DFT results

With HSE12s, we obtain for Hf$_2$Zr$_2$C (P-3m1) a calculated electronic band gap of 0.00 eV.

Calculations on CsGeSbI6 (P312) (at 2 GPa) with LDA yield a lowest zone-center optical phonon frequency (negative if imaginary) of -25.18 1/cm.

With MS2, we obtain for MnRh (Pm-3m) a ΔH$_f$ of -0.28 eV atom⁻¹.

As measured, Al5C3N (P63mc) has a volume of 11.22 Å³/atom (diffraction). Calculations on Al5C3N (P63mc) with PET-MAD-S 1.6 (machine-learned potential) yield a cell volume per atom of 11.3 Å^3/atom.

Calculations on PdCd (Pm-3m) with TM (remark: doubtful) yield a mean Fermi velocity ⟨v$_F$⟩ of 7.777 10⁵ m/s.

With PET-OMAD-S (machine-learned potential), we obtain for Ag$_2$AlBSe$_4$ (I-4) a Debye temperature Θ$_D$ from the average sound velocity of 217.7 K.

With mBEEF, we obtain for orthorhombic PtSi (Pnma) a DOS within ~0.2 eV of E$_F$ of 0.218 states/eV per atom.

Calculations on Ca$_6$Bi$_3$IBr$_2$ (C2/m) with AM05 yield a directionally averaged hole effective mass (harmonic mean) of 0.332 m_e.

With LDA, we obtain for Mg$_3$BN$_3$ (P4/mmm) (remark: doubtful: it includes the strain energy of another functional's geometry) a ΔH$_f$ of -1.06 eV atom⁻¹.

With rVV10, we obtain for GeBiTe$_3$ (R-3) (+1.5% uniaxial strain along [1-100]) (remark: without LO-TO splitting) a highest Γ-point phonon frequency of 264 1/cm.

Calculations on CsRbGeBr$_4$ (I4mm) (+2% biaxial strain in the (110) plane) with r2SCAN+D3(BJ)-ATM yield a lowest zone-center optical phonon frequency (negative if imaginary) of -64.43 1/cm, a mean high-frequency relative permittivity of 4.593 and a mean long-wavelength refractive index of 2.143.

Calculations on Nb$_2$SnS$_3$Se$_3$ (P3m1) with HSE06+D3(BJ) yield a calculated electronic band gap of 0.00 eV.

Calculations on MnBeZn2O4 (I-42m) (-2.4% uniaxial strain along [110]) with r²SCAN yield a magnetic moment of 0.62 μB per atom.

Calculations on CsKBr$_2$ (Fm-3m) with LAK yield an average electron effective mass of 0.34 m_e.

Calculations on BaCdSe$_2$ (P6$_3$/mmc) with HSE (remark: without LO-TO splitting) yield a highest Γ-point phonon frequency of 181 1/cm.

Calculations on Na2YAsO4 (P2/m) with GGA-PBEsol yield a ΔH$_f$ of -2.02 eV atom⁻¹.

In the lab, unstrained InN (zincblende, F-43m) shows a band gap of 0.61 eV (direct). Calculations on cubic InN (+2.4% biaxial strain in the (001) plane, other dimensions held) with HSE yield a calculated electronic band gap of 0.24 eV.

With HSE, we obtain for Zn$_3$Si (P6$_3$/mmc) (on the lattice of Cu3Si) a calculated electronic band gap of 0.00 eV.

With r2SCAN+D3(BJ), we obtain for BiAs$_3$S$_2$Te$_4$ (R3m) a ΔH$_f$ of -0.07 eV atom⁻¹.

Calculations on La2Co2GeSi (P4mm) with r²SCAN yield a DOS within ~0.2 eV of E$_F$ of 0.642 states/eV per atom, a spin polarization around the Fermi energy of -5.25 % and a largest single-site spin moment (m$_{max}$) of 0.740 μ_B.

Calculations on RuCoNiAl$_3$ (P4mm) with r²SCAN yield a ΔH$_f$ of -0.66 eV atom⁻¹.

With AM05, we obtain for Pt$_6$In$_2$N (Fm-3m) a cell volume per atom of 15.2 Å^3/atom.

With GGA-PBEsol, we obtain for In$_5$As$_2$Sb$_3$ (R3m) (-0.75% biaxial strain in the (11-20) plane) an E$_{strain}$ of 0.878 meV/atom and an average in-plane normal stress (+ tensile, − compressive) of -0.602 GPa.

Calculations on HgBe$_5$S$_3$Se$_3$ (P3m1) with GW (G₀W₀@r2SCAN) yield a calculated lowest direct band-gap energy E$_{dir}$ of 2.541 eV.